Simulation summary

SevenNet-0 (machine-learned potential) run on TiNbTaN3 in #38 finished: E_form = -1.2 eV atom⁻¹
HSE06 run on Sc2Si2O7 in #11 finished: calculated direct band gap = 6.596 eV
GGA-PBEsol run on MnVB in #69 finished: mass density = 6.920 g/cm^3, average nearest-neighbor distance = 2.172 Å, unit-cell parameter a = 4.287 Å, b = 7.116 Å, length of lattice vector c = 7.343 Å, mean V-site bond distance (CN = 15) = 2.523 Å
GGA-PBEsol run on TaGe in #216 (remark: without LO-TO splitting) finished: highest-frequency Γ mode without LO–TO splitting = 243 cm-1
WC run on CoHfLi2P2 in #115 finished: magnetic moment per atom = 0.1 μ_B/atom
rSCAN run on PdB3P3 in #38 (remark: doubtful: it includes the strain energy of another functional's geometry) finished: E_form = 0.1 eV atom⁻¹
GGA-PBEsol run on orthorhombic ZnGeN2 in Pna21, +3% biaxial strain in the (001) plane finished: calculated E_g = 1.5 eV; vs measured: unstrained ZnGeN2 (Pna21): band gap 3.3 eV (approximate value)
GGA-PBE run on CoMoB in #62, (010)-plane biaxial strain: +0.5% finished: longest B bond length in the first coordination shell = 2.434 Å, strain along the (010) plane normal = -0.475 %
LDA run on In2AgAu2 in #156, (0001)-plane biaxial strain: +3% finished: calculated E_g = 0.0 eV
PET-MAD-S 1.6 (machine-learned potential) run on SnAgLi2 in #225 finished: frequency of the lowest Γ-point optical mode (negative values denote imaginary frequencies) = 74.85 cm-1
r²SCAN run on MgCd3Se3Te in #156 finished: calculated E_g = 1.2 eV
GGA-PBEsol run on V2LiNaO6 in #15, (001)-plane biaxial strain: +1% finished: mean atomic volume = 14 Å^3/atom; vs measured: unstrained V2LiNaO6 (C2/c): volume 13.27 Å³/atom (diffraction)
GGA-PBEsol run on Y2Se2HI in #25 finished: unit-cell parameter a = 3.763 Å, b = 3.872 Å, length of lattice vector c = 9.575 Å, mass density = 5.519 g/cm^3, average nearest-neighbor distance = 2.538 Å, smallest first-neighbour distance of iodine = 2.976 Å
MACE-MPA-0 (machine-learned potential) run on Sn2CoFe in #191 finished: elastic constant C44 = 57.86 GPa
SCAN run on BiMn2SbO6 in R3, spins alternating (0001) planes (remark: doubtful: it includes the strain energy of another functional's geometry) finished: ΔE vs. FM start = 68.43 meV per Mn atom
mBJ run on ZrHfO4 in #123, under an applied pressure of 4 GPa finished: electron effective mass = 1.14 m_0